[r²SCAN] Al2Ti5N3 in R-3m, no. 166: compression modulus = 182 GPa
[r²SCAN] NaBeN in P4/nmm, no. 129: compression modulus = 53 GPa
[r²SCAN] MnCo2Ni2Al5 in R-3m, no. 166: compression modulus = 158 GPa
[r²SCAN] PdBi3 in Ccce: compression modulus = 64 GPa
[r²SCAN] Cu24Al7Sb in Imm2, no. 44: compression modulus = 147 GPa
[r²SCAN] Ag3In in P63/mmc: compression modulus = 92 GPa
[r²SCAN] Ni8O7 in P-3m1, no. 164: compression modulus = 202 GPa
[r²SCAN] KDyP2O7·2H2O in P21/c, no. 14: compression modulus = 45 GPa
[r2SCAN+rVV10] ZrTiFeNiSb2 in P21/m, no. 11: compression modulus = 121 GPa
[r²SCAN] LiY4GaSi2 in I4/mcm, no. 140: compression modulus = 65 GPa
[r²SCAN] dititanium oxide in Fd-3m, no. 227: compression modulus = 183 GPa
[GGA-PBEsol] Hf5Sn2B8 in P-6m2: compression modulus = 183 GPa
[r2SCAN+D4] α-Bi2O3 in P21/c: compression modulus = 62 GPa [expt.: bulk modulus = 85.4 GPa (alpha, monoclinic, powder, 300 K, high-pressure synchrotron XRD)]
[r²SCAN] LuSc2SbO7 in Cmcm, no. 63: compression modulus = 189 GPa
[r²SCAN] TaVC2 in R-3m, no. 166: compression modulus = 289 GPa
[r²SCAN] Pt3Pb3Bi4 in P4/m, no. 83: compression modulus = 71 GPa
[r2SCAN+rVV10] Sb8Te9 in R-3m, no. 166: compression modulus = 33 GPa
[r2SCAN+rVV10] NaPaSb2 in R-3m: compression modulus = 35 GPa
[r²SCAN] WNi5Cu3 in Pmm2, no. 25: compression modulus = 219 GPa
[r²SCAN] KCdVO4 in Cmcm, no. 63: compression modulus = 78 GPa
[r²SCAN] Er2Pt9Ga3 in I4/mmm, no. 139: compression modulus = 197 GPa
[r2SCAN+U+rVV10] CrWO6 in P-1, no. 2: compression modulus = 51 GPa
[r²SCAN] Lu5ScAl6O18 in Pmc21, no. 26: compression modulus = 223 GPa
[r²SCAN] yttrium metaborate in P21, no. 4: compression modulus = 153 GPa
[r2SCAN+rVV10] O3-NaScO2: compression modulus = 118 GPa
[r²SCAN] Ba7Ir2O13 in C2, no. 5: compression modulus = 75 GPa
[r2SCAN+rVV10] Zr5TiMo12O47Se in P1, no. 1: compression modulus = 30 GPa
[r²SCAN] NiPt3 in R-3m, no. 166: compression modulus = 244 GPa
[r2SCAN+rVV10] PrClF2 in P-3m1, no. 164: compression modulus = 46 GPa
[r²SCAN] SrRuSi in P4/nmm: compression modulus = 33 GPa
[r²SCAN] Mg3MoO6 in R3: compression modulus = 150 GPa
[r²SCAN] La3Ni4 in R-3, no. 148: compression modulus = 71 GPa